crystal	symmetry	case	method	incompressibility [GPa]	expt.
tetragonal perovskite LiLaTi2O6	-	-	GGA-PBE	179	-
Ni2Fe3	Immm, #71	-	MACE-MPA-0 (machine-learned potential)	156	Fe0.60Ni0.40 (alloy, Fm-3m): bulk modulus 129 GPa (paramagnetic-state modulus)
elemental tantalum	Im-3m, #229	at 2 gigapascals	revPBE	198	Ta (Im-3m) at ambient pressure: bulk modulus 200 GPa
HfZrNb2O8	Pmm2	-	PET-OMat-S (machine-learned potential)	162	-
MoSeTe	P-6m2, #187	-	PET-MAD-S 1.6+D3(BJ) (machine-learned potential)	38	-
ordered Zr0.5Hf0.5Si	Pmc21, #26	-	MACE-MPA-0 (machine-learned potential)	155	-
tantalum monoarsenide	I41md, #109	keeping the MoAs lattice	GGA-PBEsol	259	-
MgCoF4	Cmmm, #65	-	PET-OMat-S (machine-learned potential)	96	-